At the DFT-r2SCAN level, hexagonal NbZr$_{2}$Hf$_{2}$C$_{4}$N (P6$_{3}$/mmc) shows an atomic volume of 12.2 Å³ per atom.

According to DFT-r2SCAN, trigonal Hg$_{2}$Ti$_{4}$C$_{3}$ (P$\bar{3}$m1) has an atomic volume of 13.4 Å³ per atom.

According to DFT-r2SCAN, triclinic Nd$_{28}$C$_{2}$O$_{41}$ (P$\bar{1}$) has an atomic volume of 15.6 Å³ per atom.

At the DFT-r2SCAN level, AlPr2O3N (No. 107) shows an atomic volume of 12.6 Å³ per atom.

At the r2SCAN+rVV10 level, tetragonal NiY$_{2}$Sb$_{2}$ (I$\bar{4}$2d) shows an atomic volume of 24.5 Å³ per atom.

According to DFT-r2SCAN, trigonal Au$_{8}$Sc$_{6}$CaBaGe$_{8}$ (P3) has an atomic volume of 20.2 Å³ per atom.

At the r2SCAN+rVV10 level, cubic ZnPdTi$_{6}$ (Pm$\bar{3}$) shows an atomic volume of 15.9 Å³ per atom.

At the r2SCAN+rVV10 level, monoclinic TaSr$_{2}$N$_{3}$ (C2/c) shows an atomic volume of 17.6 Å³ per atom. In experiments on TaSr2N3 (C2/c), the volume is 17.68 Å³/atom (diffraction).

According to DFT-r2SCAN, tetragonal VO$_{2}$ (I4/m) has an atomic volume of 12.0 Å³ per atom. When VO2 (P21/c) is measured, the volume is 9.84 Å³/atom (diffraction).

According to r2SCAN+rVV10, Rb4Cd2WO2F10 (Pm) has an atomic volume of 17.5 Å³ per atom.

At the DFT-r2SCAN level, monoclinic Nb$_{3}$HfIn$_{3}$Ba$_{5}$O$_{18}$ (C2/m) shows an atomic volume of 14.2 Å³ per atom.

According to r2SCAN+U, orthorhombic MnO$_{5}$P (Pnma) has an atomic volume of 11.0 Å³ per atom.

At the r2SCAN+U level, rhombohedral Pt$_{3}$NiCdO$_{8}$ (R$\bar{3}$m) shows an atomic volume of 12.9 Å³ per atom.

According to DFT-r2SCAN, hexagonal TaLu$_{2}$C$_{2}$Sb (P6$_{3}$/mmc) has an atomic volume of 16.3 Å³ per atom.

According to r2SCAN+rVV10, tetragonal Cd$_{2}$CsAsTe (P4/mmm) has an atomic volume of 32.0 Å³ per atom.

According to r2SCAN+rVV10, cubic Mg$_{6}$GeSe$_{8}$ (Fm$\bar{3}$m) has an atomic volume of 21.3 Å³ per atom.